First-principles data

crystal	space group	case	measured	theory	remark	result
CrPtPdCu	#22	-	-	PBEsol	-	density of electronic states g(E) within roughly 0.4 eV on either side of the Fermi level 0.810 states/eV per atom; spin polarization P close to the Fermi level 50.40 %; highest Gamma-point phonon wavenumber of the calculated cell 259.3 cm⁻¹; largest on-site spin moment 2.459 Bohr magnetons
Ba2MgS2I2	I4/mmm	-	-	PBEsol	-	mh* (harmonic average over directions) 0.861 m₀; G_VRH 19.98 GPa; VRH-averaged elastic modulus E 50.58 GPa; C11 73.80 GPa; C12 28.03 GPa
LaRh2Si2N	I4/mmm	-	-	HSE06	-	density of electronic states g(E) within roughly 0.2 eV on either side of the Fermi level 0.254 states/eV per atom; G_VRH 84.24 GPa; VRH-averaged elastic modulus E 219.1 GPa; C11 257.9 GPa; C12 144.2 GPa; C13 122.0 GPa
FeNi3S4	#215	-	-	optB88-vdW	-	E_form -0.55 eV atom⁻¹
TiCo5	Cmmm	-	-	SevenNet-0 (machine-learned potential)	-	volume 11.3 A^3/atom
SiS2	#154	at a pressure of 1.5 GPa	SiS2 (bulk chain structure of edge-sharing tetrahedra, Ibam) at ambient pressure: highest zone-centre phonon = 630 cm⁻¹ (Raman)	PET-OMAD-S (machine-learned potential)	without LO-TO splitting	ω_max(Γ) 546 cm⁻¹
InGa4P2As3	#160	biaxial ε∥ = -1.2%, (0001) plane	-	r2SCAN+rVV10+SOC	-	E_strained − E_unstrained 3.578 meV per atom; avg. in-plane stress (+ = tension) -2.156 GPa
Ga4NP2As	#160	-	-	r²SCAN	-	volume 18.6 A^3/atom
Cr3Al	#225	fixed Co3Al cell	-	HSE06	doubtful	theoretical energy band gap 0.39 eV
Ta3W2Nb	Cmm2	-	-	optB88-vdW	-	volume 17.4 A^3/atom
Cd3HgSeTe3	R3m	-	-	r²SCAN	-	calculated density 6.158 g/cm³; nearest-neighbor distance averaged over all atoms 2.776 Å; cell parameter a 4.570 Å; lattice parameter c 44.70 Å; average nearest-neighbor distance at the 4-coordinate Hg site 2.787 Å
YTeF	Cmcm	-	-	SG4	doubtful: it includes the strain energy of another functional's geometry	E_form -2.54 eV atom⁻¹
Na2CaGeCl6	#146	at a pressure of 1 GPa	-	HSE06+BSE	-	binding energy of the first direct exciton 0.839 eV; lowest bright exciton energy 4.261 eV; BSE refractive index at 589 nm 2.022
MgCdGe2P4	I-4	on the lattice of MgCdSi2P4	-	WC	-	theoretical direct gap Eg,dir 1.316 eV
MnSn4	#229	-	-	PBEsol	without LO-TO splitting	ω_max(Γ) 231 cm⁻¹
CaMg2Al2N4	#8	-	-	r²SCAN	-	electron band mass 0.32 m₀
Mg2Zn2TeS3	#8	-	-	r²SCAN	-	lowest optical-branch frequency at the BZ center (negative for an imaginary mode) 54.76 cm⁻¹
Ag2Te2S	#12	-	-	HSE06	-	density of electronic states g(E) within roughly 0.2 eV on either side of the Fermi level 0.414 states/eV per atom
Al3P2As	#156	-0.75% axial strain in the [1-100] direction	-	PBEsol	-	E_strained − E_unstrained 0.451 meV per atom; uniaxial stress (tension positive) -0.873 GPa
Sr2MgZn	P4/mmm	+2.25% shear strain between [100] and [001]	-	r²SCAN	without LO-TO splitting	ω_max(Γ) 168 cm⁻¹
Cs2HfCl4Br2	#12	biaxial ε∥ = +2%, (100) plane	-	r²SCAN	-	theoretical energy band gap 4.15 eV
YScN2	Pmmn	+0.75% biaxial strain in the (001) plane	-	r²SCAN	-	longest Sc bond length in the first coordination shell 2.386 Å; out-of-plane strain ε⊥ for the (001) orientation -0.346 %
BaSbAs	P21/m	-	-	r2SCAN+SOC	doubtful	density of electronic states g(E) within roughly 0.2 eV on either side of the Fermi level 0.293 states/eV per atom
As2Se3	#62	-	As2Se3 (monoclinic, P21/c): formation enthalpy = -102.5 kJ/mol (298.15 K)	rVV10	-	E_form -0.09 eV atom⁻¹
CsHF	#12	-0.75% axial strain in the [100] direction	-	PBEsol	without LO-TO splitting	ω_max(Γ) 4006 cm⁻¹
Cd6ZnSe3Te4	#160	-	-	HSE06	-	theoretical direct gap Eg,dir 1.053 eV
Mg2ZnO3	#9	biaxial ε∥ = -2.4%, (001) plane	-	r2SCAN+D4	-	one-third of the trace of the high-frequency dielectric tensor 3.204; directionally averaged long-wavelength refractive index 1.790
CdZn3Te3S	#38	-	-	r²SCAN	-	mh* (harmonic average over directions) 0.259 m₀; highest Gamma-point phonon wavenumber of the calculated cell 267.1 cm⁻¹; formation energy referenced to the Amm2 phases of CdZn3S4 and CdZn3Te4 15.48 meV per atom
InAl3BAs5	#160	-	-	r²SCAN	-	volume 22.2 A^3/atom
Y2S2Se	#71	-	-	PET-OMat-S (machine-learned potential)	-	volume 27.8 A^3/atom
CaSnSe2	#123	-	-	PBEsol	-	calculated density 5.061 g/cm³; nearest-neighbor distance averaged over all atoms 2.959 Å; Sn–neighbour distance averaged over the 6 closest atoms 2.962 Å; Ca–neighbour distance averaged over the 6 closest atoms 2.962 Å
Al2B3As3Sb2	Imm2	at 4 GPa	-	r²SCAN	without LO-TO splitting	ω_max(Γ) 625 cm⁻¹